LiBeAs (F-43m) by HSE06 → calculated bandgap energy 1.54 eV
orthorhombic RbMnFeS3 (C2221), compare: mixture by RPBE against the same mixture → RPBE energy relative to the mixture of competing phases -26 meV per atom
orthorhombic NbVSi (Pnma) by r²SCAN → bulk modulus 207 GPa
monoclinic V2Pt3 (C2/m) by r2SCAN+D4 → magnetic moment 0.00 μB per atom
MgAl2S4 (I-42d) by r²SCAN → cell volume per atom 23.9 Å3/atom; vs lab value: MgAl2S4 (Pnma): volume 19.10 Å³/atom (diffraction)
TlCoCl4 (P1) by r2SCAN+U → cell volume per atom 28.3 Å3/atom
wurtzite manganese(II) oxide by r2SCAN+U+rVV10 → magnetic moment 0.00 μB per atom
tetragonal Ba2MnSbO6 (I4/mmm) by PBE → calculated bandgap energy 0.00 eV
Mg5N2TeCl2 (I4/mmm) by r2SCAN+rVV10 → shear modulus G 30 GPa, modulus of elasticity in tension 72 GPa
tetragonal Au2In3Sb (I-42d) by r²SCAN → cell volume per atom 25.4 Å3/atom
orthorhombic FeAl2B2 (Fmmm) by r²SCAN → cell volume per atom 10.7 Å3/atom
LiGe2ICl4 (C2) by rev-vdW-DF2 → cell volume per atom 26.2 Å3/atom